Calculated properties

MnP-type platinum silicide
functional: optB86b-vdW
volume: 15.2 A^3/atom
experiment: volume = 14.95 Å³/atom (diffraction)

AlB2-type scandium diboride [#191]
functional: vdW-DF3-opt2
volume: 9.9 A^3/atom
experiment: volume = 10.08 Å³/atom (diffraction)

tetragonal CsAuCl3 perovskite [#139]
functional: rVV10
volume: 29.9 A^3/atom
experiment: volume = 30.49 Å³/atom (diffraction)

delta-yttrium sulfide
functional: GGA-PBE
volume: 24.0 A^3/atom
experiment: volume = 23.57 Å³/atom (293 K, diffraction)

SiB6 [Pm-3m]
functional: RPBE
volume: 10.3 A^3/atom
experiment: volume = 10.06 Å³/atom (diffraction)

ferroelectric tin thiohypodiphosphate
functional: r2SCAN meta-GGA
volume: 24.7 A^3/atom
experiment: volume = 22.86 Å³/atom (diffraction)

γ-bismuth tungstate
functional: RPBE
volume: 15.7 A^3/atom
experiment: volume = 13.53 Å³/atom (296 K, diffraction)

GaF3 [R-3c]
functional: optB88-vdW
volume: 11.6 A^3/atom
experiment: volume = 11.77 Å³/atom (293 K, diffraction)

L12 FePd3 [#221]
functional: DFT-LDA
volume: 13.6 A^3/atom

rhombohedral VCl3 (vanadium(III) chloride) [#148]
functional: revPBE+D3
volume: 21.5 A^3/atom
experiment: volume = 22.62 Å³/atom (diffraction)

orthorhombic IrGe [#62]
functional: SCAN
volume: 15.3 A^3/atom
experiment: volume = 15.37 Å³/atom (diffraction)

Re2C [P63/mmc]
functional: r2SCAN meta-GGA
volume: 11.5 A^3/atom

CuFeSe2 [P-42m]
functional: r2SCAN meta-GGA
volume: 21.5 A^3/atom
experiment: CuFeSe2 (P-42c): volume = 21.12 Å³/atom (diffraction)

YMnO3 [P63cm]
functional: MS2
volume: 12.3 A^3/atom
experiment: volume = 12.49 Å³/atom (diffraction)

NbMn2 [P63/mmc]
functional: rVV10
volume: 13.4 A^3/atom

cubic double perovskite barium magnesium tungstate
functional: optB86b-vdW
volume: 13.3 A^3/atom
experiment: volume = 13.35 Å³/atom (diffraction)

β-sodium disulfide
functional: OFR2
volume: 21.4 A^3/atom
experiment: Na2S2 (R-3m): volume = 26.23 Å³/atom (diffraction)

wurtzite beryllium oxide
functional: revTPSS
volume: 7.0 A^3/atom
experiment: volume = 6.90 Å³/atom (diffraction)

hexagonal TaMn2 [#194]
functional: MACE-MPA-0 (a learned potential that was trained on PBE), at its own relaxed structure and not DFT's
volume: 13.0 A^3/atom
experiment: volume = 13.26 Å³/atom (diffraction)

orthorhombic LiEuPSe4 [#40]
functional: DFT-LDA
volume: 23.1 A^3/atom

tetragonal sodium thiophosphate
functional: rev-vdW-DF2
volume: 21.1 A^3/atom
experiment: volume = 21.44 Å³/atom (300 K, diffraction)

orthorhombic K2AgVS4 [#70]
functional: r2SCAN meta-GGA
volume: 26.3 A^3/atom
experiment: volume = 26.18 Å³/atom (diffraction)

RbCu2VS4 [Ama2]
functional: optB86b-vdW
volume: 22.3 A^3/atom
experiment: volume = 22.71 Å³/atom (293 K, diffraction)

monoclinic LiCrGe2O6 [#14]
functional: HSEsol
volume: 10.6 A^3/atom
experiment: volume = 10.79 Å³/atom (295 K, diffraction)

jadarite (NaLiHSiB3O8)
functional: MS2
volume: 9.8 A^3/atom
experiment: volume = 9.90 Å³/atom (298 K, diffraction)

orthorhombic PrLuSe3 [#63]
functional: BLYP
volume: 28.1 A^3/atom
experiment: volume = 25.67 Å³/atom (193 K, diffraction)

tetragonal LaCuOSe (lanthanum copper oxyselenide) [#129]
functional: r2SCAN meta-GGA
volume: 18.1 A^3/atom
experiment: volume = 18.19 Å³/atom (diffraction)

tetragonal Cs2PdSe8 [#142]
functional: revTPSS
volume: 34.6 A^3/atom

monoclinic Li2In2GeSe6 [#9]
functional: HSE06+D3
volume: 24.4 A^3/atom
experiment: volume = 25.68 Å³/atom (296 K, diffraction)

orthorhombic MoPt [#51]
functional: OFR2
volume: 14.9 A^3/atom

erlichmanite (osmium disulfide)
functional: B3LYP
volume: 15.5 A^3/atom
experiment: volume = 14.79 Å³/atom (diffraction)

niobium iron antimonide half-Heusler
functional: LAK
volume: 18.0 A^3/atom